* rhombohedral Ba2BiBr (R-3m): HSE06 computed smallest direct gap 1.584 eV, polycrystalline shear modulus in the Voigt-Reuss-Hill approximation 11.38 GPa, modulus of elasticity (Hill average) 28.67 GPa, C11 40.14 GPa, C12 14.40 GPa, C13 13.28 GPa
* Pb4S3Te (C2/c): r2SCAN computed smallest direct gap 0.654 eV
* rhombohedral CaAgTeI (R-3m): B3PW91 computed smallest direct gap 3.152 eV
* orthorhombic Ba3SrNi4O8 (Imm2), uniaxial ε_[001] = +1%, ε_⊥ = 0: HSE06 computed smallest direct gap 2.912 eV
* CdI2-type SiS2 (P-3m1): r2SCANh computed smallest direct gap 2.957 eV
* Cd3SiS2F6 (P-3m1): HSE06+D3 computed smallest direct gap 4.213 eV
* monoclinic Ca2GeS4 (P21/m): LDA computed smallest direct gap 2.084 eV
* PbAs2O6 (P-31m): r2SCAN0 computed smallest direct gap 5.335 eV
* monoclinic BaPbHgO2Cl2 (Cm): HSE06 computed smallest direct gap 4.242 eV, polycrystalline shear modulus in the Voigt-Reuss-Hill approximation 13.25 GPa, modulus of elasticity (Hill average) 34.78 GPa, Hill-averaged Poisson ratio 0.312, polycrystalline longitudinal sound velocity 2.753 km s⁻¹, transverse elastic wave velocity in the polycrystal 1.438 km s⁻¹
* rhombohedral Ba2TlNbO6 (R-3): mTASK computed smallest direct gap 3.256 eV
* tetragonal Pb2ZnGe2O7 (P-421m): DD-RSH-CAM computed smallest direct gap 4.608 eV, median energy of optical transitions 9.907 eV
* monoclinic C2H8FN4O4P (Cc), -1% strain applied along the [001] axis: HSE06+D3 computed smallest direct gap 6.697 eV, strain energy 0.070 meV atom⁻¹, axial stress under uniaxial loading (tensile positive) -0.171 GPa
* triclinic Si6H16O4P2 (P-1): r2SCAN+D3(BJ) computed smallest direct gap 3.994 eV
* monoclinic Si4H8N2S2 (C2/c): r2SCAN+rVV10 computed smallest direct gap 3.822 eV
* Ca3SiO (Imma), -1% uniaxial strain along [100]: HSE06 computed smallest direct gap 0.585 eV, strain energy 0.913 meV atom⁻¹, axial stress under uniaxial loading (tensile positive) -1.309 GPa [expt.: unstrained Ca3SiO (Imma): band gap 0.87 eV (powder, diffuse reflectance)]
* rhombohedral LuInSe2 (R3m), using the ScInSe2 cell parameters: vdW-DF computed smallest direct gap 1.811 eV
* orthorhombic Ca2SnO4 (Pbam), ε_biax = +3% in the (010) plane: LDA computed smallest direct gap 2.607 eV [expt.: unstrained Ca2SnO4 (Pbam): band gap 5.05 eV]
* orthorhombic BaAgNaSe2 (Cmme): r2SCAN+D3(BJ) computed smallest direct gap 1.620 eV
* Bi2InO4F (C2/m), -0.8% biaxial strain in the (001) plane: r2SCAN-L computed smallest direct gap 2.560 eV
* rhombohedral Bi3SbTe6 (R-3m), at a pressure of 6 GPa: HSE06 computed smallest direct gap 0.412 eV
* tetragonal Mg2Hg3Te5 (I-4m2): CAM-B3LYP (remark: doubtful: the k-mesh, or the interpolation on it, may be too coarse) computed smallest direct gap 4.051 eV
* triclinic C4H5N3O2 (P1), -2% strain applied along the [010] axis: DD-r2SCANH computed smallest direct gap 4.971 eV
* monoclinic C18H14N2S4 (P21/c), ε_biax = -1% in the (100) plane: DD-r2SCANH computed smallest direct gap 4.032 eV
* monoclinic C20H8Cl4N2 (P21/c), at a pressure of 3 GPa: HISS computed smallest direct gap 0.877 eV